Calculated properties

With r2SCAN+rVV10, we obtain for Cd3SnP2S2 (#26) a volume of 25.1 Å^3/atom.
With r2SCAN, we obtain for Y3ScGe3 (#161) a mass per unit volume of 5.32 g/cc, a formation energy with respect to competing phases of 32 meV per atom, an E_coh of 4.98 eV atom⁻¹ and a D(EF) of 0.06 per eV per atom.
With r2SCAN+rVV10, we obtain for Ra2Ba2Hg (#71) a volume of 54.4 Å^3/atom.
With a fit to the RPA's screening (on r2SCAN's bands), we obtain for Ba2Sr2Ti3GeO12 (Pn-3m) a range-separation parameter μ of 1.44 Å⁻¹.
With r2SCAN, we obtain for ZnInGaSe4 (I-4) a static dielectric constant ε0 of 10.2.
Calculations on Na3H(OH)2 (#5) with r2SCAN yield a maximum thickness-mode coupling k_t² for longitudinal bulk acoustic waves of 3.4 %, a piezoelectric charge coefficient d33 along the direction of its maximum of 10.3 pC/N, a largest e33 over all crystal orientations of 0.40 C/m², a highest e31,f of a substrate-clamped film of 0.40 C/m², a g33,max of 136.9 mV m/N and a max. harvester FoM e31,f²/ε of 2.2 GPa.
Calculations on barium oxide (#129) with a calculation of effective masses (r2SCAN on HSE06's structure, without spin-orbit coupling) yield an average hole effective mass of 1.90 m₀, an electron effective mass for density of states calculations of 0.467 m₀, an electron effective mass in the lightest direction of 0.472 m₀, an electron effective mass in the heaviest direction of 0.489 m₀, an energy of the next band above the CBM at the same k-point, relative to the CBM of 0.50 eV and a density of states effective mass of holes mdh of 5.506 m₀. In the lab, BaO (phase not stated) shows an electron mass of 0.59 m_e (600 K, Hall mobility).
With r2SCAN, we obtain for KLaSiS4 (P21) a mass per unit volume of 3.02 g/cc, a formation energy with respect to competing phases of -49 meV per atom and an E_coh of 4.74 eV atom⁻¹. In experiments on KLaSiS4 (monoclinic), the density is 3.127 g/cm³ (single crystal, from X-ray cell).
With r2SCAN+rVV10, we obtain for LuGaH (#63) a total solar absorptance of a smooth, flat surface of 46 %, a plasmonic quality factor −ε1/ε2 at 633 nm of 0.01, a spectral reflectance at 633 nm of 52 %, a visible light transmission (VLT) at 10 nm film thickness of 35 % and a polarization-dependent reflectance difference (633 nm) of 11 points.
Calculations on AlC2N3Te (Pmmn) with r2SCAN, of the electrons alone, at long wavelengths yield a birefringence magnitude of 0.486 and an index of refraction of 2.046.
Calculations on Ni3InC (#221) with r2SCAN, from the optical spectrum yield a ħω_p (Drude) of 3.99 eV.
Calculations on ZrIBr (#62) with vdW-DF3-opt2 yield a volume of 28.4 Å^3/atom.
Calculations on Sb2O3 (P21/m) with the Bethe-Salpeter equation (on r2SCAN's bands) yield a BSE binding energy of the lowest singlet exciton of 0.425 eV, an energy of the first bright exciton relative to the lowest singlet exciton of 0.000 meV, an energy of the first non-dark singlet exciton relative to the lowest singlet of 0.000 meV, a total oscillator strength per unit volume of the lowest-energy bright exciton of 1.90 per nm³, a lowest bright exciton oscillator strength for optimally polarised light of 5.7 per nm³ and a singlet–triplet energy gap ΔEST of 256.4 meV.
Calculations on Zr2CN (#166) with r2SCAN yield a minimum over directions of the r2SCAN phonon-limited resistivity ρ at 300 K of 12.58 uOhm cm, a ratio of the largest to the smallest principal resistivity calculated with r2SCAN of 1.04, a phonon contribution to the resistivity at 77 K (Ziman formula, r2SCAN meta-GGA) of 0.80 uOhm cm, a temperature coefficient of the phonon-limited resistivity at 300 K of 0.48 % per K, a Drude momentum relaxation time at T = 300 K calculated with r²SCAN of 8.9 fs and a r2SCAN plasma frequency of 6.55 eV.
Calculations on Ni5Zn7 (#47) with r2SCAN yield a volume of 11.9 Å^3/atom.
With r2SCAN, we obtain for WRe2Se4 (#2) (remark: without LO-TO splitting) a top zone-centre optical mode of 290 cm^-1.
With PBE, from the Fermi surface, we obtain for KCu4S3 (#63) a ⟨ωp⟩ of 1.98 eV.
Calculations on Cu2ZnGeSe4 (I-4) with r2SCAN+rVV10 yield a calculated E_gap of 0.33 eV. Experimentally, it has a band gap of 1.38 eV (powder, diffuse reflectance).
With r2SCAN, of the electrons alone, at long wavelengths, we obtain for Bi2TeO6 (Cmce) a birefringence magnitude of 0.114 and an index of refraction of 2.326.
With vdW-DF3-opt2, we obtain for TiTeS (#156) a mass per unit volume of 5.07 g/cc and a D(EF) of 0.448 per eV per atom.
Calculations on KNi2S3 (#166) with HSE06 yield a calculated E_gap of 1.37 eV.
With PBEsol, we obtain for K2NbO3F (#107) a mass per unit volume of 3.72 g/cc.
Calculations on silver indium telluride (#166) with r2SCAN yield a volume of 27.2 Å^3/atom. In the lab, AgInTe2 (I-42d) shows a volume of 33.02 Å³/atom (diffraction).
With r2SCAN, we obtain for Nb4CoP (#124) a mass per unit volume of 8.18 g/cc, a formation energy with respect to competing phases of 74 meV per atom, an E_coh of 6.09 eV atom⁻¹ and a D(EF) of 0.76 per eV per atom. When it is measured, the density is 8.2 g/cm³ (Nb4CoSi type, X-ray density, X-ray diffraction).